DFT results

Mg2SiTe4 (I-42m, no. 121); SevenNet-l3i5+D3(BJ) (machine-learned potential); minimum optical phonon frequency ω_min at the Γ point (imaginary modes negative): 56.58 1/cm
AuAgCs2Te2 (P-6m2, no. 187); LDA+SOC (remark: doubtful: the gap is so narrow that the bands may be crossed or inverted); calculated band gap: 0.1 eV
C5N4 (R3c, no. 161); r2SCAN+rVV10; calculated band gap: 6.0 eV
HgCd4S4Te (Cm, no. 8); DFT-r2SCAN; formation energy from the elements: -0.6 eV/atom
PbTm3B (Pm-3m, no. 221); PET-OMat-S (machine-learned potential); polycrystalline longitudinal sound velocity: 3.786 km s⁻¹; polycrystalline transverse sound velocity: 2.393 km s⁻¹; Debye temperature from elastic wave velocities: 270.3 K
UCdO4 (R-3m), +1.5% biaxial strain in the (0001) plane; MACE-MPA-0+D3(BJ) (machine-learned potential); average volume per atom: 13 Å³/atom [lab value: unstrained UCdO4 (Cmmm): volume 14.09 Å³/atom (diffraction)]
Au3Ta (Pmmn, no. 59); SevenNet-0 (machine-learned potential); average volume per atom: 18 Å³/atom
Co3Ru3WTi (P-4m2, no. 115); DFT-r2SCAN; average volume per atom: 13 Å³/atom